Cs4Ga2Se5 (P-1): calculated and measured properties

Volume. Measurements give 36.44 Å³/atom (diffraction). Calculations give 35.44 Å³/atom with r2SCAN+rVV10.